Computed values

Q: What does TM give for IrRh2Pt (space group I-4m2, No. 119)?
A: The formation energy is 0.00 eV atom⁻¹.

Experiment gives unstrained GeO2 (P42/mnm) an electronic permittivity of 4.1 (in the basal plane). Experiment gives unstrained GeO2 (amorphous) a refractive index of 1.571.
Task: estimate the PBEsol result for GeO2 (germanium dioxide) (space group Pna2_1, No. 33) (+0.5% uniaxial strain along [100]).
Answer: lowest optical-branch frequency at the BZ center (negative for an imaginary mode) 85.44 cm-1, orientationally averaged electronic relative permittivity εr,∞ 2.878 and n_avg (long-wavelength limit, mean over directions) 1.696

Task: estimate the WC result for PtAgCu2 (space group P4mm, No. 99).
Answer: D(E) averaged from about 0.2 eV below to about 0.2 eV above EF 0.346 states/eV per atom and average vF 8.034 10⁵ m/s

Q: What does r2SCAN+D3(BJ) give for Rb2Cu2OSe (space group Amm2, No. 38) (remark: doubtful)?
A: The direction-averaged hole mass mh (harmonic mean) is 0.591 m₀.

Q: What does MS-PBEl give for Ta2WMoC4 (space group P3m1, No. 156)?
A: The D(E) averaged from about 0.2 eV below to about 0.2 eV above EF is 0.605 states/eV per atom.

Task: estimate the PET-OMat-S (machine-learned potential) result for Ta4Pd5Au (space group Cmmm, No. 65).
Answer: Voigt–Reuss–Hill shear modulus 64.02 GPa, VRH Young's modulus 171.8 GPa, Voigt-Reuss-Hill Poisson ratio ν_VRH 0.341, polycrystalline longitudinal sound velocity 4.250 km/s, S-wave velocity of the polycrystalline material 2.086 km/s and Debye temperature ΘD from the average sound velocity 274.5 K

Q: What does HISS give for Ba2Cd2Au4ZnCu (space group C222, No. 21) (on the lattice of Ba2Cd2Au4ZnAg)?
A: The computed energy band gap is 0.00 eV.

Experiment gives unstrained As2Se3 (phase not stated) a smallest direct gap of 2.2 eV (single crystal, optical absorption and photoconduction).
Task: estimate the HSE06+D3(BJ) result for monoclinic As2Se3 (space group P21/c) (+2.25% biaxial strain in the (010) plane).
Answer: computed lowest direct bandgap 2.252 eV